Simulation summary

B3LYP gives 1T-PtS2 (using the r2SCAN-rVV10 relaxed structure) (remark: it relaxed far from the starting structure) a calculated direct gap Eg^dir of 1.99 eV. BEEF-vdW predicts that LaFeO3 perovskite [Pnma, No. 62] has an enthalpy of formation of -2.47 eV per atom. When it is measured, the formation enthalpy is -1351 kJ/mol (compiled experimental thermochemistry). PBEsol gives CuHg(SeO3)2 [P21/c, No. 14] a calculated E_gap of 0.84 eV. HSEsol predicts that SbSBr [Pnma, No. 62] has a unit-cell edge length a of 8.212 Å, a unit-cell edge length b of 3.911 Å and a lattice constant c of 9.935 Å. In experiments on SbSBr (Pnma), a = 8.26, b = 3.97, c = 9.79 Å (diffraction, on the paper's own axes). vdW-DF3-opt2 gives FeB-type TiSi an enthalpy of formation of -0.77 eV per atom. Measurements on TiSi (Pnma) find a formation enthalpy of -39.2 kcal/mol (298 K). r2SCANh predicts that A15 Mo3Si has a volume of 14.4 Å3/atom. As measured, it has a volume of 14.64 Å³/atom (diffraction). r2SCAN+D4 gives CsCl-type IrAl a volume of 13.3 Å3/atom. revPBE+D3 gives Na2WO4 [Fd-3m] an enthalpy of formation of -2.14 eV per atom. In the lab, it shows a formation enthalpy of -1542 kJ/mol, or -2.283 eV/atom (298 K, Kubaschewski's thermochemical tables). r2SCAN+rVV10 predicts that scacchite (MnCl2) has a binding energy per atom relative to free atoms of 3.70 eV per atom. Experiment gives it a cohesive energy of 240.4 kcal/mol. RPBE predicts that L12 FePd3 [Pm-3m] has a local spin moment on Fe of 3.41 μ_B and a local spin moment on Pd of 0.35 μ_B. As measured, it has an ordered moment of 2.73 μB (Cu3Au type, for Fe, 300 K, neutron diffraction and magnetization) and an ordered moment of 0.47 μB (for Pd, neutron diffraction). LDA gives cubic CdSe [F-43m, No. 216] a shear modulus of a randomly oriented polycrystal of 16.4 GPa, an E_iso of 45.1 GPa, an effective isotropic Poisson ratio of 0.371, an elastic constant C11 of 70.4 GPa, an elastic constant C12 of 51.8 GPa and an elastic constant C13 of 51.8 GPa. In experiments on CdSe (F-43m), the Young's modulus is 53 GPa (film, on GaSb (211)B substrate, nanoindentation). In experiments on CdSe (P63mc), the shear modulus is 15.3 GPa and the Poisson's ratio is 0.37. PBE+D3 gives URu2Si2 [I4/mmm] (remark: without LO-TO splitting) a highest-frequency Γ mode without LO–TO splitting of 470 cm^-1. When it is measured, the highest zone-centre phonon is 434 cm⁻¹ (body-centred tetragonal, single crystal, 300 K, Raman scattering). PET-MAD (a learned potential that was trained on r2SCAN), at its own relaxed structure and not DFT's predicts that Zn3As2 [P42/nmc, No. 137] has an enthalpy of formation of -0.23 eV per atom. When it is measured, the formation enthalpy is -136 kJ/mol. vdW-DF3-opt2 gives K3Nb2AsSe11 [Cc, No. 9] a volume of 27.2 Å3/atom. Experimentally, it has a volume of 27.76 Å³/atom (diffraction). rVV10 predicts that CsSc(SeO3)2 [Pnma, No. 62] has a unit-cell edge length a of 17.589 Å, a unit-cell edge length b of 5.701 Å and a lattice constant c of 6.883 Å. Experimentally, CsSc(SeO3)2 (Pnma) has a = 17.48, b = 5.604, c = 6.992 Å (298 K, diffraction, on the paper's own axes). PBE0 predicts that CdI2-type MnI2 has a local spin moment on Mn of 4.63 μ_B. When it is measured, the ordered moment is 4.6 μB (hexagonal, for Mn, neutron diffraction). B3LYP gives LiI [Fm-3m] a unit-cell edge length a of 6.124 Å. In the lab, LiI (Fm-3m) shows a = 6 Å (rock salt, X-ray diffraction). BLYP gives BaSn2S5 [Pccn, No. 56] a unit-cell edge length a of 6.884 Å, a unit-cell edge length b of 11.088 Å and a lattice constant c of 12.180 Å. In experiments on BaSn2S5 (Pccn), a = 6.674, b = 10.607, c = 11.394 Å (293 K, diffraction, on the paper's own axes). LDA gives CaTiSiO5 [C2/c] a B0 of 138 GPa. In experiments on it, the bulk modulus is 131.4 GPa (titanite structure, A2/a, isothermal, high-pressure phase, fit to data above 3.6 GPa, K' fixed at 4, high-pressure X-ray diffraction). vdW-DF-cx gives Heusler Ni2ZrAl a unit-cell edge length a of 6.072 Å. As measured, it has a = 6.123 Å (Cu2MnAl type). MS2 gives linnaeite (Co3S4) a volume of 15.4 Å3/atom. Experimentally, it has a volume of 14.91 Å³/atom (diffraction). vdW-DF3-opt2 gives Ca3Al2Si3O12 [Ia-3d] a longitudinal sound velocity of 9.16 km s⁻¹, a transverse sound velocity of 5.36 km s⁻¹ and a θD of 809 K. As measured, Ca3Al2Si3O12 (Ia-3d) has a longitudinal speed of sound of 9.31 km/s (grossular, 298 K, Voigt-Reuss-Hill average), a transverse speed of sound of 5.43 km/s (grossular, 298 K, Voigt-Reuss-Hill average) and a Debye temperature of 819 K (298 K, from elastic constants). evGW0 gives stibnite Sb2S3 [Pnma] (on the r2SCAN+rVV10 structure) a calculated E_gap of 1.97 eV. As measured, it has a band gap of 1.7 eV (orthorhombic stibnite, single crystal, optical absorption). revPBE predicts that HoAu2 [I4/mmm, No. 139] has a unit-cell edge length a of 3.761 Å and a lattice constant c of 9.091 Å. Measurements on it find a = 3.676, c = 8.934 Å (CaC2 type). vdW-DF3-opt2 predicts that Pd3P2S8 [P-3m1, No. 164] has an enthalpy of formation of -0.32 eV per atom. r2SCAN+D4 predicts that fluorite EuF2 (remark: without LO-TO splitting) has a highest-frequency Γ mode without LO–TO splitting of 290 cm^-1. r2SCAN+rVV10 with independent particles and HSE06's gap, where absorption reaches 1 per μm predicts that Ba6BiB3S12 [P21/c, No. 14] (using the r2SCAN-rVV10 relaxed structure) has a calculated optical gap E_opt of 3.52 eV. revPBE+D3 gives Na2MoO4 [Fd-3m, No. 227] a static dielectric constant of 6.1. In the lab, it shows a static permittivity of 4.1 (α, ceramic, at 13.394 GHz, sintered at 660 °C). r2SCANh gives orthorhombic perovskite SmFeO3 (based on the r²SCAN + U crystal structure) (remark: 4f levels left out) a calculated direct gap Eg^dir of 3.08 eV. In the lab, it shows an optical gap of 2.06 eV. BEEF-vdW gives TmAu2 [I4/mmm, No. 139] a unit-cell edge length a of 3.726 Å and a lattice constant c of 9.091 Å. In the lab, it shows a = 3.644, c = 8.896 Å (diffraction). HSE06+D3 predicts that Sr2AlNbO6 [Fm-3m, No. 225] has a calculated direct gap Eg^dir of 4.66 eV. BEEF-vdW predicts that M'-YTaO4 [P2/c] has a calculated direct gap Eg^dir of 4.47 eV. As measured, YTaO4 (C2/c) has an optical gap of 5.0 eV (single crystal, absorption edge from Tauc plots of polarized transmittance).